Compound  Symmetry  Functional  Volume [A^3/atom]  observed
ordered Sn0.25Si0.75C  P-43m  PET-OMat-S+D3(BJ) (machine-learned potential)  11.5  -
K2TeCl6  Fm-3m  DFT-PBE  31.1  volume 28.96 Å³/atom (diffraction)
Co2 La1 O6 Y1  R32  CHGNet 0.3.0 (machine-learned potential)  11.4  -
Tl3InS4  I422  vdW-DF  30.0  -
NaLiNb2O6  R3  DFT-PBEsol  11.4  -
Sc4In2GaAlN8  Cm  PET-MAD-S 1.6+D3(BJ) (machine-learned potential)  10.8  -
Nb4 P4 S3 Se1  C2  DFT-PBEsol  16.1  -
ordered AlAs0.25Sb0.75  P-43m  DFT-r2SCAN  27.7  -
Mg1 N2 Sn1  R3m  DFT-r2SCAN  14.1  -
TaTi3  Fm-3m  MACE-MPA-0 (machine-learned potential)  17.2  -
GaInO3  R3c  DFT-PBEsol  11.0  GaInO3 (P63/mmc): volume 11.42 Å³/atom (diffraction)
Mg6TeSeO12  R-3  r2SCAN+rVV10  10.6  -